Calculated properties

HfSnS2Se2 [P2/m], +1% biaxial strain in the (100) plane by LAK => density of states at the Fermi level 0.027 states/eV per atom
hafnium zirconium nitride HfZrN2 [P3m1] by r2SCAN meta-GGA => volume 12 Å³/atom
ZrPtS2Se2, ultrathin sheet, +1.5% uniaxial strain in its plane, at right angles to a shortest lattice vector by revPBE (remark: doubtful) => electron affinity 4.7 eV
PrCuAl3 [I4mm], +1.5% shear strain between [110] and [001] by GGA-PBEsol => mean distance to the nearest neighbour 2.538 Å, shortest distance from Pr to its first shell of neighbours 3.098 Å, longest distance from Pr to its first shell of neighbours 3.403 Å
CrW3C2N2 [Fmm2], +1.2% biaxial strain in the (001) plane by GGA-PBEsol => volume 10 Å³/atom
Pd [Fm-3m] by vdW-DF-cx => bulk modulus 197 GPa [lab value: bulk modulus 193.1 GPa (fcc, 298 K, derived from single-crystal elastic constants)]
Ca5Fe4NO13 [Pm] by r2SCAN meta-GGA => theoretical gap between filled and empty bands at the mesh's k-points, which can be wider than the band gap (0 if under 0.1 eV) 0.00 eV
In6GaSbAs6 [R3m], at 1 GPa by WC => volume 28 Å³/atom
platinum palladium silicide PtPdSi [F-43m], +1.5% uniaxial strain along [001] by DFT-LDA => theoretical band gap 0.0 eV
thallium yttrium cadmium nitride TlYCdN2 [Pmm2] by TPSS (remark: doubtful: it includes the strain energy of another functional's geometry) => formation energy -0.1 eV/atom
Mg3PAs [Pmm2] by PBE+D3 => volume 23 Å³/atom
titanium niobium nitride TiNbN2 [P4/mmm], +1% uniaxial strain along [110] by PET-MAD-S 1.6 (machine-learned potential) => volume 10 Å³/atom
MgHfSi2O7 [C2], -2.4% biaxial strain in the (010) plane by r2SCAN+D3(BJ)-ATM => theoretical smallest direct gap 5.357 eV
cadmium telluride CdTe, +2% biaxial strain in the (111) plane, other dimensions held by r2SCAN meta-GGA => theoretical band gap 1.0 eV [lab value: unstrained CdTe (zinc blende, F-43m): band gap 1.5 eV]
AlB2-type YB2 by GGA-PBE => density of states within about 0.2 eV of the Fermi level 0.325 states/eV per atom, mean Fermi velocity 6.038 10⁵ m/s, Drude plasma energy (mean over directions) 5.192 eV, Drude plasma energy (in the basal plane) 5.390 eV, Drude plasma energy (along c) 4.772 eV, resistivity times mean free path, ρλ (mean over directions) 11.53 10⁻¹⁶ Ω m²
Ta-Nb-Co compound TaNbCo4 [P-6m2] by PET-OMat-S (machine-learned potential) => shear modulus (Hill average) 97.93 GPa, Young's modulus (Hill average) 253.9 GPa, elastic constant C11 369.6 GPa, elastic constant C12 138.8 GPa, elastic constant C13 126.8 GPa, elastic constant C33 348.8 GPa
Ho-Co-Cd-Ga compound HoCoCd2Ga3 [P-4m2], -3% biaxial strain in the (001) plane by GGA-PBE => magnetic moment 0.5 μB/atom
Te-I by GGA-PBE => theoretical band gap 0.2 eV [lab value: band gap 0.33 eV (0 K)]
Hg5Se4Te [I-4m2], +1% uniaxial strain along [001] by GGA-PBEsol (remark: without LO-TO splitting) => highest zone-center phonon 162 cm-1
SiGe [Cm] by GFN1-xTB (tight binding) => bulk modulus 77 GPa
Ag-Cu-Al compound Ag8Cu7Al [P3m1] by EAM (force field) => lowest optical phonon at the zone centre (negative if imaginary) 15.51 cm⁻¹
ZrSeTe, sheet, -1.5% biaxial strain in its plane by GGA-PBEsol => mean distance to the nearest neighbour 2.731 Å, height between the outermost atoms 3.444 Å, shortest distance from Te to its first shell of neighbours 2.898 Å, longest distance from Te to its first shell of neighbours 2.898 Å
cadmium mercury sulfide CdHgS2 [Pmn21] by GGA-PBEsol => density 6.221 g/cm³, mean distance to the nearest neighbour 2.532 Å, lattice constant a 4.152 Å, lattice constant b 7.169 Å, lattice constant c 6.763 Å, mean distance from the S site to its 4 nearest neighbours 2.538 Å
bismuth ruthenium cobalt oxide Bi2RuCoO6 [C2/m], at 3 GPa by GGA-PBEsol (remark: doubtful) => magnetic moment 0.1 μB/atom
Zn4Se3Te [P3m1] by GW (G0W0 from PBE) => theoretical smallest direct gap 1.414 eV
calcium strontium zirconium oxide CaSrZr2O6 [P4/mmm] by MACE-MPA-0 (machine-learned potential) => volume 15 Å³/atom
Pt-Sn compound PtSn4 [Ccce], -1.5% uniaxial strain along [001] by PET-MAD-S 1.6 (machine-learned potential) => volume 24 Å³/atom [lab value: unstrained PtSn4 (Ccce): volume 23.39 Å³/atom (diffraction)]
hafnium titanium nitride HfTi6N7 [I4/mmm] by GFN1-xTB (tight binding) => elastic constant C44 102.0 GPa, Poisson's ratio (Hill average) 0.291, longitudinal speed of sound in a polycrystal 7.211 km/s, transverse speed of sound in a polycrystal 3.914 km/s, elastic Debye temperature 618.4 K
magnesium zinc oxide MgZnO2 [P-6m2], -0.5% biaxial strain in the (10-10) plane by HSE06@PBE => theoretical smallest direct gap 3.847 eV [lab value: MgZnO2 (alloy, P63mc): band gap 4.5 eV (film)]
MoSbBr [P-6m2], at 3 GPa by PBE+D3(BJ) => lattice constant a 3.205 Å, lattice constant c 13.83 Å, density 8.033 g/cm³, mean distance to the nearest neighbour 2.701 Å, shortest distance from Mo to its first shell of neighbours 2.636 Å, longest distance from Mo to its first shell of neighbours 2.766 Å
SiGe7 [P-43m], +0.8% biaxial strain in the (111) plane by GGA-PBEsol => energy relative to the unstrained cell 1.457 meV/atom, mean in-plane stress, positive in tension 1.344 GPa
yttrium bismuth aluminum nitride YBiAlN3 [Imm2], at 4 GPa by GGA-PBEsol => electron effective mass 1.48 m_e